Calculated properties

Q: What does DFT (LDA) give for CuGeO$_2$ in P4/nmm, No. 129?
A: The mean atomic volume is 12.5 Å³/atom.

Q: What does DFT-PBEsol give for intermetallic FeCoNi$_2$ in Pmmm, No. 47?
A: The ΔE$_f$ is -0.03 eV per atom.

Q: What does vdW-DF-cx give for hcp Mg in P6$_3$/mmc, No. 194 ((11$\bar{2}$0) plane strained biaxially by -2.4%, remaining dimensions unchanged) (remark: doubtful)?
A: The density of electronic states g(E) within roughly 0.2 eV on either side of the Fermi level is 0.358 states/eV per atom.

Q: What does PBE0@PBE give for Ga$_2$AlN$_3$ (gallium aluminum nitride) in P3m1, No. 156?
A: The computed minimum direct band gap is 4.294 eV.
In experiments on Ga2AlN3 (alloy, P63mc), the band gap is 4.09 eV (film, photoluminescence peak).

Task: estimate the DFT-PBEsol result for calcite-type InBO3 in R-3c (-1.5% biaxial strain in the (0001) plane, other dimensions held).
Answer: ε(0) 10.1

Task: estimate the DFT-PBE result for Mn$_2$STe in P2$_1$/m, No. 11 (-2.4% strain along the [001] axis, no transverse cell relaxation) (remark: doubtful).
Answer: density of electronic states g(E) within roughly 0.2 eV on either side of the Fermi level 0.117 states/eV per atom

Q: What does DFT-PBEsol give for sulvanite Cu3VS4 in P-43m?
A: The directional harmonic mean hole mass ⟨1/m$_h$*⟩⁻¹ is 0.693 m_0.

Task: estimate the PBE+U result for Ni$_2$VCr$_3$O$_8$ (nickel vanadium chromium oxide) in Cm, No. 8.
Answer: total magnetic moment per atom 0.07 Bohr magnetons per atom

Q: What does r²SCANh give for Ba$_2$TiSnO$_6$ (barium titanium tin oxide) in Pmm2, No. 25 (biaxially strained by +1.5% in the (001) plane)?
A: The computed E$_{gap}$ is 2.97 eV.

Q: What does DFT-PBEsol give for HfZrTi$_2$O$_8$ (hafnium zirconium titanium oxide) in Cmm2, No. 35 (+1% strain along the [100] axis, no transverse cell relaxation)?
A: The lowest ω$_{opt}$(Γ) (< 0 if imaginary) is -77.20 cm⁻¹.

Task: estimate the PET-OMat-S (machine-learned potential) result for cubic Laves phase LuAl$_2$ (in the unit cell of ScAl$_2$).
Answer: longitudinal sound velocity v$_l$ (polycrystalline) 5.581 km s⁻¹, polycrystalline shear wave velocity 3.409 km s⁻¹ and θ$_D$ from elastic constants 426.0 K
In experiments on unstrained LuAl2 (Fd-3m), the Debye temperature is 384 K (calorimetric, low-temperature heat capacity).

Q: What does DFT-PBE give for alpha-cristobalite SiO$_2$ in P4$_1$2$_1$2, No. 92 (uniaxial strain ∥ [110]: -2%) (remark: without LO-TO splitting)?
A: The highest-frequency Γ mode without LO–TO splitting is 1170 cm⁻¹.
As measured, unstrained SiO2 (P41212) has a highest zone-centre phonon of 1196 cm⁻¹ (powder, infrared spectroscopy).

Task: estimate the MACE-MPA-0 (machine-learned potential) result for intermetallic Fe$_2$RhCo in Cmmm, No. 65 (biaxially strained by +0.5% in the (100) plane).
Answer: E(ε) − E(0) 0.412 meV per atom and mean biaxial stress (tension positive) 1.061 GPa

Task: estimate the DFT-PBE result for PbCd$_6$HgSe$_8$ (lead cadmium mercury selenide) in Pm, No. 6 ((001) plane strained biaxially by +1.5%, remaining dimensions unchanged).
Answer: computed minimum direct band gap 0.811 eV

Task: estimate the DFT-PBE result for Ga$_3$Al$_2$As$_4$Bi in R3m, No. 160.
Answer: incompressibility 56 GPa

Q: What does DFT (LDA) give for sinoite (Si$_2$N$_2$O) (remark: without LO-TO splitting)?
A: The highest-frequency Γ mode without LO–TO splitting is 1077 cm⁻¹.

Q: What does SevenNet-0 (machine-learned potential) give for CdSiCS in P3m1, No. 156?
A: The elastic stiffness constant C$_{44}$ is 37.05 GPa, the VRH Poisson's ratio is 0.320, the longitudinal sound velocity v$_l$ (polycrystalline) is 6.308 km s⁻¹, the polycrystalline shear wave velocity is 3.247 km s⁻¹ and the θ$_D$ from elastic constants is 429.6 K.

Task: estimate the optB88-vdW result for CrPI in P-6m2.
Answer: mean atomic volume 25.6 Å³/atom

Q: What does GLLB-SC give for Y$_2$SiGeO$_7$ in Cm, No. 8 (-3% strain along the [010] axis, no transverse cell relaxation)?
A: The electron effective mass m* is 0.54 m_0.

Task: estimate the HSE03 result for an isolated sheet of CrSiTe$_3$.
Answer: computed E$_{gap}$ 0.98 eV

Q: What does HSE06@PBE give for GeSiAs$_2$O in Cc, No. 9 (biaxially strained by -2.4% in the (100) plane) (remark: doubtful: the step to a band edge, which was taken from another method's bands, may not hold here)?
A: The computed minimum direct band gap is 1.439 eV.

Q: What does DFT-PBE give for intermetallic CoRh in P3m1, No. 156 (in the unit cell of CoFe)?
A: The density of electronic states g(E) within roughly 0.2 eV on either side of the Fermi level is 1.267 states/eV per atom, the spin polarization around the Fermi energy is -3.50 % and the largest local spin magnetic moment μ$_{spin}$ is 1.517 Bohr magnetons.

Q: What does MACE-MPA-0 (machine-learned potential) give for PdPt3Se3Te in Pm (remark: without LO-TO splitting)?
A: The highest-frequency Γ mode without LO–TO splitting is 232 cm⁻¹.

Q: What does PBE+U give for Ca$_2$NiSn$_2$O$_7$ (calcium nickel tin oxide) in P$\bar{4}$2$_1$m, No. 113?
A: The largest local spin magnetic moment μ$_{spin}$ is 1.770 Bohr magnetons.